First-principles data

crystal & symmetry & case & lab value & functional & remark & result \\
\hline
TiRu4Al3 & I4/mmm & (100) surface, ending in TiRu4Al3 over TiRu4Al3 & - & r²SCAN & - & tensile surface stress τ averaged over in-plane directions 3.1 N/m \\
Li4Ce3Ge4 (lithium cerium germanide) & Immm & (011) surface plane, terminated by LiCe over Ge & - & r²SCAN & - & specific surface energy 1.0 J/m^2 \\
ZnTi(BO3)2 & P21/c & O self-interstitial (O_i) & - & r2SCAN with HSE06 band edges & - & trap level Et − Ev (2+/+) 0.75 eV; trap depth Ec − Et (2+/+) 3.64 eV; trap level Et − Ev (+/0) 1.02 eV; trap depth Ec − Et (+/0) 3.37 eV; trap level Et − Ev (0/2-) 2.42 eV; trap depth Ec − Et (0/2-) 1.97 eV \\
C14H12CdN8S2 (001) & P-1 & terminated by S over C and, on the other side, terminated by H over N & - & r2SCAN+rVV10 & - & avg. surface energy γs 0.23 J/m^2; isotropic part of the mean tensile surface stress 0.1 N/m \\
Dy3GaS6 (dysprosium gallium sulfide) & Cmc21 & (110) surface plane, terminated by S over Dy, from the bulk band edges & - & r²SCAN & 4f levels left out & electron affinity χ 3.5 eV \\
rhombohedral BaTiO3 & - & Ni-for-Ba substitution (Ni_Ba) & - & r2SCAN with HSE06 band edges & - & no. of unpaired e⁻ (charge +2) 2; no. of unpaired e⁻ (charge +1) 1; no. of unpaired e⁻ (charge -1) 1 \\
V2O3(SeO3)2 & P21/c & Ti-for-vanadium substitution (Ti_V), 4e site (0.39, 0.13, 0.63) & - & r2SCAN+rVV10 with HSE06 band edges & - & zero-phonon line energy E_ZPL for capture of an electron by the defect with charge 0 2.31 eV; Franck–Condon relaxation energy on electron trapping by the 0 charge state 0.79 eV; avg. phonon energy (e⁻ capture at q = 0) 84 meV; Huang–Rhys factor S (lower bound, electron capture, q = 0) 9.4; classical nonradiative multiphonon (NMP) barrier for electron capture in charge state 0 0.73 eV; luminescence band maximum for radiative capture of an electron by the defect with charge 0 1.52 eV \\
MgZnSe2 (magnesium zinc selenide) & Pmc21 & Li-for-Mg substitution (Li_Mg) & - & r2SCAN+rVV10 with HSE06 band edges & further charges may be stable & trap level Et − Ev (0/-) 0.59 eV; trap depth Ec − Et (0/-) 2.41 eV \\
CaAl2O(BO3)2 & R-3c & Eu-for-Ca substitution (Eu_Ca), in the growth limit that most favours this defect & - & r2SCAN with HSE06 band edges & - & E_f(q = +1, EF = E_VBM) -2.59 eV; E_f(q = 0, EF = E_VBM) 0.22 eV \\
CuSb6O8(SO4)2 & P-1 & - & volume 14.58 Å³/atom (293 K, diffraction) & r2SCAN+rVV10 & - & average volume per atom 15 Å³/atom \\
ZrMn6GaSn5 & P-6m2 & (10-10) surface, ending in ZrMn2Sn2 over GaSn & - & r²SCAN & - & work function φ 4.2 eV \\
zinc-blende GaP & F-43m & P vacancy & - & HSE06 & v_P can rearrange into a lower defect & total spin moment for q = +3 0 μB; total spin moment for q = +1 0 μB; total spin moment for q = -1 0 μB \\
CoSbS3 & Pnma & Co on the Sb site (Co_Sb) & - & HSE06 & - & trap level Et − Ev (0/-) 0.05 eV; trap depth Ec − Et (0/-) 1.01 eV; trap level Et − Ev (-/2-) 0.75 eV; trap depth Ec − Et (-/2-) 0.30 eV \\
Sr3ScP3 & P21/c & Mn on Sc's site & - & r2SCAN+rVV10 with HSE06 band edges & further charges may be stable & trap level Et − Ev (2+/+) 0.36 eV; trap depth Ec − Et (2+/+) 1.99 eV \\
BaSiO3 & P212121 & O vacancy, site 4a at 0.24 0.08 0.9 & - & DD-RSH-CAM & further charges may be stable & trap level Et − Ev (2+/0) 5.44 eV; trap depth Ec − Et (2+/0) 3.17 eV; trap level Et − Ev (0/-) 7.84 eV; trap depth Ec − Et (0/-) 0.77 eV; trap level Et − Ev (-/2-) 8.50 eV; trap depth Ec − Et (-/2-) 0.12 eV \\
BiNiTeO6 (0001) & P-31c & terminated by half a layer of Bi over 3 O & - & r²SCAN & - & tensile surface stress τ averaged over in-plane directions -0.2 N/m \\
Sr4Ta2O9 & P63/m & interstitial O & - & HSE06 & further charges may be stable & trap level Et − Ev (0/2-) 2.67 eV; trap depth Ec − Et (0/2-) 3.22 eV \\
Tl2CuCl2F2 & Cmce & - & - & r2SCAN+rVV10 & - & formation energy per atom -1.5 eV/atom \\
Tl2HfSe3 (thallium hafnium selenide) & P21/m & Se vacancy (V_Se), 2e site (0.13, 0.25, 0.69) & - & r2SCAN+rVV10 with HSE06 band edges & further charges may be stable & no. of unpaired e⁻ (charge +2) 0.00; no. of unpaired e⁻ (charge +1) 1; no. of unpaired e⁻ (charge 0) 0.00 \\
orthorhombic FeGaO3 (100) & - & terminated by 3 O over Fe2Ga2O3 & - & r2SCAN+U & - & specific surface energy 1.7 J/m^2 \\
YAlTeO6 & P-31c & Te vacancy & - & DD-RSH-CAM & - & trap level Et − Ev (0/2-) 4.12 eV; trap depth Ec − Et (0/2-) 3.39 eV; trap level Et − Ev (2-/5-) 5.02 eV; trap depth Ec − Et (2-/5-) 2.50 eV; trap level Et − Ev (5-/6-) 5.78 eV; trap depth Ec − Et (5-/6-) 1.74 eV \\
hexagonal BN & - & C-for-B substitution adjacent to a N vacancy (C_B–V_N) & - & HSE06 & C_B–v_N can rearrange into a lower defect & binding energy Eb for C_B^• + V_N^• ⇌ (C_B–V_N)^•• (positive means attraction) -1.42 eV; binding energy Eb for C_B^• + V_N^× ⇌ (C_B–V_N)^• (positive means attraction) 0.91 eV; binding energy Eb for C_B^× + V_N^× ⇌ (C_B–V_N)^× (positive means attraction) 2.13 eV; binding energy Eb for C_B′ + V_N′ ⇌ (C_B–V_N)′′ (positive means attraction) 3.98 eV \\
KAuO2 (potassium gold oxide) & Pmmm & (001) surface plane, terminated by half a layer of K over O, from the bulk band edges & - & r²SCAN & - & ionization potential (IP) 1.9 eV \\
Hf2TiS6 (hafnium titanium sulfide) & C2/m & Cl-for-S substitution (Cl_S), 4i, frac. coords. 0.37 0 0.98, growth conditions minimizing the defect's E_form & - & r2SCAN+rVV10 with HSE06 band edges & further charges may be stable & defect formation energy E^f for a mid-gap Fermi level -0.19 eV \\